HgBa2MnO4 (P4/mmm) by GGA-PBEsol (remark: doubtful) -> lattice constant c 9.632 Å
CeOS (#216) by GGA-PBE -> lowest optical phonon at the zone centre (negative if imaginary) 108.0 cm⁻¹
Pb$_2$SnNbO$_6$ (#123) by WC (remark: doubtful) -> density of states within about 0.2 eV of the Fermi level 0.343 states/eV per atom
ordered Sn$_{0.25}$Ge$_{0.75}$S$_{0.5}$Se$_{0.5}$ (#6) by rev-vdW-DF2 -> volume 23.4 Å³ per atom
FeNiP$_2$Br$_2$ (#6), -3.6% equibiaxial strain in (001) by GGA-PBEsol -> lattice constant a 5.087 Å, lattice constant b 3.265 Å, lattice constant c 5.734 Å, density 5.865 g/cm³, mean distance to the nearest neighbour 2.249 Å, shortest distance from P to its first shell of neighbours 2.132 Å
GaBNAs (#160) by LDA -> lowest optical phonon at the zone centre (negative if imaginary) 130.8 cm⁻¹
TiSiO4 (Cmmm), -2.25% uniaxial strain along [100] by rSCAN -> computed band gap 1.48 eV
HgZnSTe (R3m) by MS2 (remark: doubtful: it includes the strain energy of another functional's geometry) -> formation energy -0.25 eV per atom
pyrochlore Pb$_2$Ta$_2$O$_7$ (#227) by GGA-PBE -> electron effective mass 1.03 electron masses
HfTaCSi (#160), -1.2% equibiaxial strain in (0001) by GGA-PBE -> density of states within about 0.2 eV of the Fermi level 0.534 states/eV per atom, mean Fermi velocity 4.737 10⁵ m/s, energy relative to the unstrained cell 2.961 meV/atom, mean in-plane stress, positive in tension -2.719 GPa
zinc-blende GaAs, uniaxial [110] strain of +4.5%, laterally clamped by bond-order (force field) -> energy relative to the unstrained cell 18.19 meV/atom, uniaxial stress, positive in tension 5.541 GPa
CaCr$_2$O$_4$ (#74) by GGA-PBEsol -> bulk modulus 122 GPa; vs experiment: CaCr2O4 (Pnma): bulk modulus = 183 GPa (295 K, synchrotron X-ray diffraction to 16.2 GPa)